Formula & Symmetry & Case & Functional & Atomic volume [Å^3/atom] & measured \\
\hline
TiWCN & P4/mmm & - & DFT-PBEsol & 9.8 & - \\
Pt2Cu3 & P-3m1 & - & PET-OMAD-S (machine-learned potential) & 14.8 & - \\
CGeTi₂ MAX phase & - & biaxially strained by +3% in the (0001) plane & MACE-MPA-0 (machine-learned potential) & 13.8 & - \\
hexagonal N₂NbTi & P-6m2, #187 & - & DFT-PBE & 10.4 & - \\
hexagonal N₂TaW & P-6m2, #187 & - & PET-OMat-S (machine-learned potential) & 10.7 & - \\
Ga2Cu & P-3m1 & - & DFT-PBEsol & 14.7 & Ga2Cu (P4/mmm): volume 15.59 Å³/atom (diffraction) \\
TiTaAg2 & P-6m2 & - & DFT-PBE & 17.6 & - \\
tetragonal BGaP₂ & P-4m2, #115 & biaxially strained by -1.5% in the (001) plane & DFT-PBEsol & 15.1 & - \\